Calculations on a sheet of WTe2 (space group Pmn21) (1 layer) with PBE+D3(BJ) (remark: doubtful: the average over energy may be far from the value at the Fermi level itself, and can even change the other way) yield a density of states within about 0.2 eV of the Fermi level of 0.172 states/eV per atom.
Calculations on BaFeNiAl₉ (space group P6̄m2) with PET-OMat-S (machine-learned potential) yield a transverse speed of sound in a polycrystal of 3.907 km/s and an elastic Debye temperature of 488.5 K.
With PBEsol, we obtain for a Tl dopant on a Hg site (Tl_Hg) in MgHgS₂ (space group R3m) (+1.5% biaxial strain in the (0001) plane (cubic {111}), 1 in 7 substituted) a lattice constant a of 4.158 Å, a lattice constant c of 19.69 Å, a mean distance from the doped site to its 4 nearest neighbours of 2.669 Å and a change in volume per atom of 0.976 %.
Calculations on PbSnSSe (space group Pmm2) with PBE yield a formation energy of -0.48 eV per atom.
With PBE, we obtain for hafnium titanate (space group P2₁/m) a shortest distance between two atoms of 1.748 Å.
In the lab, bulk NaF (Fm-3m) shows a band gap of 11.5 eV. Calculations on the (001) surface of rock-salt NaF (space group Fm-3m) (4.7 Å film) with PBE yield a computed smallest direct gap of 5.500 eV.
With r2SCAN, we obtain for YPt₅ (space group P6/mmm) a density of states within about 0.4 eV of the Fermi level of 0.632 states/eV per atom.
Calculations on neutral O at an interstitial site (Oᵢ) in selenium monosulfide (space group P2) (in the selenium-rich limit, using a cell of 24 atoms) with PBE+D3(BJ) yield a formation energy of -0.65 eV.
With PBEsol+D3(BJ), we obtain for a free-standing 2D crystal of Bi₂O₂ClBr (space group P2₁/m) (N = 2 layers) an ionization energy of 7.09 eV.
Calculations on In2GaAs2Sb (space group P3m1) with PBEsol yield a density of states within about 0.2 eV of the Fermi level of 0.070 states/eV per atom.
With revPBE+D3(BJ), we obtain for a neutral missing Te atom (v_Te) in TeSe₅ (space group P1) (in the tellurium-rich limit, using a cell of 30 atoms) (remark: doubtful: it includes the strain energy of another functional's geometry) a formation energy of 1.72 eV.
With SevenNet-l3i5 (machine-learned potential), we obtain for LuAlO3 (space group I4/mcm) a formation energy of -3.27 eV per atom.
Calculations on a sheet of SnPtS2Se2 (space group C2/m) (3 layers) with PBE+D3(BJ) (remark: doubtful) yield an electron effective mass of 0.52 electron masses.
Calculations on ZrTiSi₄ (space group Amm2) with optB88-vdW yield a density of states within about 0.2 eV of the Fermi level of 0.224 states/eV per atom.
With PBE, we obtain for the (110) surface of Li2AgPd (space group Fm-3m) (4.2 Å film) (remark: doubtful: it includes the strain energy of another functional's geometry) a surface energy of 0.85 J/m².
With PBE, we obtain for a NiCuAl₂(110) slab (space group P4/mmm) (6.2-Å-thick slab) a mean distance to the nearest neighbour of 2.498 Å, a distance between the film's outermost nuclei of 4.308 Å and a shortest distance between two atoms of 2.422 Å.
Calculations on ZrPI (space group P3m1) with r2SCAN+D3(BJ)-ATM yield a mean electronic relative permittivity of 9.782 and a long-wavelength refractive index (mean over directions) of 3.128.
Calculations on a vanadium dopant on a Ti site in CaCl2-type titanium dioxide (space group Pnnm) (-1.2% biaxial strain in the (100) plane, 1/8 doping) with mBJ yield a net spin moment of the cell of 1 μB and a largest spin moment on one atom of 0.862 μB.
With PBEsol, we obtain for a Li dopant on a Zn site (Li_Zn) in MgZnO₂ (space group R3̄m) (1 of 7 replaced) a lattice constant a of 2.995 Å, a lattice constant c of 14.58 Å, a mean distance from the doped site to its 6 nearest neighbours of 2.165 Å and a change in volume per atom of -1.087 %.
Calculations on In substituting for Ge (site 7 of 8) in SnGe4Si (space group P3m1) (1 in 24) with SevenNet-0+D3(BJ) (machine-learned potential) yield a substitution energy of 0.37 eV.
When MgGeO3 (C2/c) is measured, the volume is 10.88 Å³/atom (293 K, diffraction). Calculations on magnesium metagermanate (space group C2/m) with PBEsol yield a volume of 10.2 Å³ per atom.
Calculations on Ru₂CoCuAl₈ (space group P4/mmm) with WC yield a formation energy of -0.39 eV per atom.
Calculations on a PtNiGeSi(110) slab (space group P4mm) (7.1-Å-thick slab) with PBE yield a density of states within about 0.2 eV of the Fermi level of 0.355 states/eV per atom.
Calculations on NbV₄Si₃ (space group I4/mcm) with vdW-DF2 yield a density of states within about 0.4 eV of the Fermi level of 0.851 states/eV per atom.
With HSEsol, we obtain for a zinc tin arsenide(112̄0) slab (space group P3m1) (8.4-Å-thick slab) an electron affinity of 4.39 eV.
Calculations on a free-standing 2D crystal of 2H-lanthanum dibromide (N = 3 layers) with PBE+D3(BJ) yield a work function of 4.04 eV.
With PBEsol, we obtain for a L21 Co₂NiGe(110) slab (4.0-Å-thick slab) (remark: doubtful) a density of states within about 0.2 eV of the Fermi level of 1.215 states/eV per atom.
Calculations on Ni2Cu3 (space group C2/m) with EAM (force field) yield a bulk modulus of 130 GPa.
Calculations on a TiMo(010) slab (space group Cmmm) (13.8-Å-thick slab) with LDA yield a mean distance to the nearest neighbour of 2.613 Å, a distance between the film's outermost nuclei of 11.47 Å and a shortest distance between two atoms of 2.611 Å.
With r2SCAN+rVV10, we obtain for BaSnZr2O6 (space group Pmm2) a computed widest gap near the Fermi level of 3.141 eV and a computed gap between filled and empty levels of 3.141 eV.
With PET-MAD-S 1.6 (machine-learned potential), we obtain for a neutral missing S atom (v_S) (site 2 of 3) in TaMoS₃Se (space group P3m1) (supercell size: 24 atoms, reference: pure elements) (remark: doubtful: it includes the strain energy of another functional's geometry) a formation energy of 3.29 eV.
In experiments on TiCo2Sn (Fm-3m), the ordered moment is 1.03 μB (for Co, Moment per Co). Calculations on full-Heusler TiCo₂Sn with WC yield a density of states within about 0.4 eV of the Fermi level of 0.518 states/eV per atom, a spin polarisation near the Fermi level of 8.44 % and a largest spin moment on one atom of 0.993 μB.